Simulation summary

According to PET-OMat-S (machine-learned potential), BaFeRhP2 in I-4m2 has a bulk elastic modulus of 78 GPa.
According to DFT-LDA, CuCo in Pm-3m has a volume of 10.5 Å³ per atom.
According to DFT (PBEsol), Y2Sb in P4/nmm has a bulk elastic modulus of 67 GPa.
According to PET-OMAD-S (machine-learned potential), Sn4P7N in R3 has a volume of 19.6 Å³ per atom.
At the r2SCAN meta-GGA level, Al4CuIr2Ru in P4mm shows a volume of 13.2 Å³ per atom.
According to r2SCAN+rVV10, Ba3Cu2O5 in Immm has a volume of 16.0 Å³ per atom.
At the DFT (PBEsol) level, Mo3Ta4Nb2 in P-3m1 shows a frequency of the lowest Γ-point optical mode (negative values denote imaginary frequencies) of 97.25 cm⁻¹, a phonon-induced electrical resistivity parallel to the basal plane at 300 K of 10.27 uOhm cm, a phonon-limited electrical resistivity ρ_c at 300 K of 11.86 uOhm cm, an electron-phonon coupling strength λ of 0.524 and a mean free path l_e of conduction electrons at 300 K of 6.610 nm.
At the DFT (PBEsol) level, SnCa in Cmcm shows a density of states N(E) averaged over approximately E_F ± 0.2 eV of 0.529 states/eV per atom, a ⟨v_F⟩ of 4.161 10⁵ m/s, an arithmetic mean of the Voigt and Reuss shear moduli of 24.07 GPa, a Hill-averaged Young's modulus of 60.57 GPa, a Poisson's ratio (Hill) of 0.258 and a polycrystalline P-wave velocity of 4.055 km/s.
According to rev-vdW-DF2, TlSe-type InGaTe2 in I4/mcm (+2% biaxial strain in the (110) plane, other dimensions held) (remark: doubtful: the gap is so narrow that the bands may be crossed or inverted) has a theoretical electronic band gap of 0.05 eV.
According to DFT-LDA, ZrPt2S5Se in P3m1 has a volume of 18.8 Å³ per atom.
At the PET-OMat-S (machine-learned potential) level, CoO in R3m shows a volume of 12.3 Å³ per atom. Experiment gives CoO (Fm-3m) a volume of 9.68 Å³/atom (diffraction).
According to MS0, SnHfSe2Te2 in C2/m has a density of states N(E) averaged over approximately E_F ± 0.2 eV of 0.367 states/eV per atom.
At the DFT-LDA level, Au4ZrMg3 in Im-3m (at the lattice parameters of Mg3ZrIr4) shows a density of states N(E) averaged over approximately E_F ± 0.2 eV of 0.513 states/eV per atom.
At the AM05 level, GaRh2Ti in P4/mmm shows a theoretical electronic band gap of 0.00 eV.
According to r2SCAN meta-GGA, Mg2AuIn in P4/mmm has a volume of 19.6 Å³ per atom.
At the HSE06 hybrid DFT level, TaIr2Cu in P4/mmm shows a theoretical electronic band gap of 0.00 eV.
At the MS0 level, ordered Na0.5K0.5In0.5Ga0.5F3 in F-43m (+1.5% shear deformation between [001] and [110]) shows a theoretical electronic band gap of 4.40 eV.
At the PET-MAD-S 1.6 (machine-learned potential) level, Ti2TaNbGe4As4 in I4mm shows an arithmetic mean of the Voigt and Reuss shear moduli of 77.46 GPa, a Hill-averaged Young's modulus of 189.6 GPa, an ω_max(Γ) of the simulation cell of 286.1 cm⁻¹, an enthalpy of mixing ΔH_mix from the P4mm end members TiNbGe2As2 and TiTaGe2As2 of 0.047 meV/atom, a Poisson's ratio (Hill) of 0.224 and a polycrystalline P-wave velocity of 5.256 km/s.
At the r2SCAN+D3(BJ) level, Hf2IClBr4 in Pm (remark: without LO-TO splitting) shows a top zone-centre optical mode of 280 cm⁻¹.
According to AM05, Nb4TiMo3 in P4/mmm has a volume of 16.4 Å³ per atom.
According to r2SCAN+rVV10, NiCoGe2 in Pmc2_1 has a density of states N(E) averaged over approximately E_F ± 0.2 eV of 0.287 states/eV per atom.
According to MACE-MPA-0 (machine-learned potential), SnK2H6 in Fm-3m has a frequency of the lowest Γ-point optical mode (negative values denote imaginary frequencies) of 79.54 cm⁻¹.
According to DFT (PBEsol), Ga2Ag3Sr in P6/mmm (at the lattice parameters of SrPt3Ga2) (remark: doubtful) has an intraband plasma frequency ω_p (E ∥ ab) of 4.746 eV.
According to PBEsol+DMFT, CoFe2B2 in P2/m has a highest long-lived on-site d-electron moment in the paramagnetic (PM) phase of 1.124 Bohr magnetons, a largest instantaneous d-shell magnetic moment of 2.005 Bohr magnetons and a mass enhancement factor of 3.204.